Simulation summary

[PBEsol] TaInS2 (space group P-6m2): electronic density of states near the Fermi level (within about 0.2 eV) = 0.374 states/eV per atom, mean magnitude of the group velocity on the Fermi surface = 4.909 10⁵ m/s
[PBEsol] cubic Mn3Ga (space group Fm-3m) (remark: not the ground state): electronic density of states near the Fermi level (within about 0.2 eV) = 1.345 states/eV per atom, mean magnitude of the group velocity on the Fermi surface = 1.520 10⁵ m/s, spin polarisation of the electronic states near the Fermi level = 28.74 %, maximum site-projected spin moment = 1.172 Bohr magnetons [measured: Mn3Ga (I4/mmm): ordered moment 3 μB (powder, for Mn, neutron diffraction)]
[r²SCAN+rVV10] AlPSe3 (space group No. 148): electronic density of states near the Fermi level (within about 0.2 eV) = 0.540 states/eV per atom
[PW91] fcc Ir (space group No. 225): electronic density of states near the Fermi level (within about 0.2 eV) = 0.967 states/eV per atom, mean magnitude of the group velocity on the Fermi surface = 7.573 10⁵ m/s
[r2SCAN] NbMo5 (space group Cmmm), +2% biaxial strain in the (001) plane: electronic density of states near the Fermi level (within about 0.2 eV) = 0.508 states/eV per atom
[PBE] HfP (space group No. 194): electronic density of states near the Fermi level (within about 0.2 eV) = 0.534 states/eV per atom, mean magnitude of the group velocity on the Fermi surface = 4.437 10⁵ m/s
[r2SCAN] Y2FeCo3B4 (space group C222), +3.6% uniaxial strain along [001]: electronic density of states near the Fermi level (within about 0.2 eV) = 0.347 states/eV per atom, total energy per atom referenced to zero strain = 15.77 meV atom⁻¹, uniaxial tensile stress (negative in compression) = 11.69 GPa
[PW91] Hf2N3Nb (space group No. 164): electronic density of states near the Fermi level (within about 0.2 eV) = 0.339 states/eV per atom
[PBEsol] MnNbP2 (space group No. 164): electronic density of states near the Fermi level (within about 0.2 eV) = 0.553 states/eV per atom, mean magnitude of the group velocity on the Fermi surface = 3.303 10⁵ m/s, spin polarisation of the electronic states near the Fermi level = -5.03 %, maximum site-projected spin moment = 1.816 Bohr magnetons
[PBEsol] epsilon-Cu3Sn (space group No. 59), -1.2% biaxial strain in the (001) plane: electronic density of states near the Fermi level (within about 0.2 eV) = 0.264 states/eV per atom, total energy per atom referenced to zero strain = 2.179 meV atom⁻¹, ⟨σ∥⟩ (tension positive) = -1.906 GPa
[PBE] HINi (space group No. 194), +1.5% uniaxial strain along [0001], other dimensions held (remark: doubtful): electronic density of states near the Fermi level (within about 0.2 eV) = 0.489 states/eV per atom
[LDA] sederholmite (NiSe): electronic density of states near the Fermi level (within about 0.2 eV) = 0.607 states/eV per atom, mean magnitude of the group velocity on the Fermi surface = 4.281 10⁵ m/s
[PBE] FeAg (space group R-3m): electronic density of states near the Fermi level (within about 0.2 eV) = 0.908 states/eV per atom, mean magnitude of the group velocity on the Fermi surface = 3.830 10⁵ m/s, spin polarisation of the electronic states near the Fermi level = -67.79 %, maximum site-projected spin moment = 2.832 Bohr magnetons
[PBE] AuCuPb4Sn4 (space group No. 5): electronic density of states near the Fermi level (within about 0.2 eV) = 0.476 states/eV per atom
[PW91] C3Ga3In (space group No. 187): electronic density of states near the Fermi level (within about 0.2 eV) = 0.284 states/eV per atom
[SCAN] GeIrNiSi (space group No. 6), -2.25% biaxial strain in the (001) plane: electronic density of states near the Fermi level (within about 0.2 eV) = 0.324 states/eV per atom
[PBE] SrTaNb2C6 (space group Cm), -2.4% biaxial strain in the (010) plane: electronic density of states near the Fermi level (within about 0.2 eV) = 0.397 states/eV per atom, total energy per atom referenced to zero strain = 10.58 meV atom⁻¹, ⟨σ∥⟩ (tension positive) = -5.639 GPa
[r2SCAN] Nb2AlC MAX phase (space group P63/mmc), +2% biaxial strain in the (11-20) plane: electronic density of states near the Fermi level (within about 0.2 eV) = 0.385 states/eV per atom
[PBEsol] Si5C3Ge2 (space group I-4m2), +0.8% biaxial strain in the (001) plane: electronic density of states near the Fermi level (within about 0.2 eV) = 0.203 states/eV per atom, ⟨σ∥⟩ (tension positive) = 1.431 GPa
[WC] Cu (space group Fm-3m): electronic density of states near the Fermi level (within about 0.2 eV) = 0.309 states/eV per atom, mean magnitude of the group velocity on the Fermi surface = 10.72 10⁵ m/s
[LDA] MoNbSe2Te2, freestanding sheet, -1.5% biaxial strain in its plane: electronic density of states near the Fermi level (within about 0.2 eV) = 0.457 states/eV per atom
[r2SCAN] Mo5W3 (space group No. 5), -1.2% biaxial strain in the (001) plane: electronic density of states near the Fermi level (within about 0.2 eV) = 0.505 states/eV per atom, ⟨σ∥⟩ (tension positive) = -6.384 GPa
[PBEsol] MoN2Zr (space group No. 187), +1% biaxial strain in the (0001) plane, other dimensions held: electronic density of states near the Fermi level (within about 0.2 eV) = 0.547 states/eV per atom, mean magnitude of the group velocity on the Fermi surface = 2.703 10⁵ m/s, total energy per atom referenced to zero strain = 4.351 meV atom⁻¹, ⟨σ∥⟩ (tension positive) = 6.536 GPa
[r2SCAN] MoSiC2 (space group P-4m2), +2% biaxial strain in the (001) plane: electronic density of states near the Fermi level (within about 0.2 eV) = 0.666 states/eV per atom, mean magnitude of the group velocity on the Fermi surface = 3.886 10⁵ m/s, ⟨σ∥⟩ (tension positive) = 5.547 GPa
[PBEsol] Cu3Ni3Sn2 (space group No. 6), +3% shear strain between [010] and [001]: electronic density of states near the Fermi level (within about 0.2 eV) = 0.484 states/eV per atom, total energy per atom referenced to zero strain = 2.117 meV atom⁻¹, σ_shear = 1.763 GPa
[PBE] C2HfSiTa2 (space group No. 164): electronic density of states near the Fermi level (within about 0.2 eV) = 0.594 states/eV per atom
[rev-vdW-DF2] NW (space group No. 194): electronic density of states near the Fermi level (within about 0.2 eV) = 0.317 states/eV per atom, energy relative to the I4/mmm phase = -158.9 meV atom⁻¹
[PBE] Co3GeNb3Si2 (space group No. 174): electronic density of states near the Fermi level (within about 0.2 eV) = 0.878 states/eV per atom
[PBE] body-centered cubic Ag: electronic density of states near the Fermi level (within about 0.2 eV) = 0.284 states/eV per atom, mean magnitude of the group velocity on the Fermi surface = 13.85 10⁵ m/s, C11 = 84.99 GPa, C12 = 93.39 GPa, C44 = 57.13 GPa
[r2SCAN] GeNi6Si (space group No. 123) (remark: doubtful: the average over energy may be far from the value at the Fermi level itself, and can even change the other way): electronic density of states near the Fermi level (within about 0.2 eV) = 0.469 states/eV per atom
[SCAN] TaSnSe4 (space group P-3m1), +3% biaxial strain in the (0001) plane: electronic density of states near the Fermi level (within about 0.2 eV) = 0.377 states/eV per atom
[rev-vdW-DF2] CGaN2 (space group No. 194): electronic density of states near the Fermi level (within about 0.2 eV) = 0.156 states/eV per atom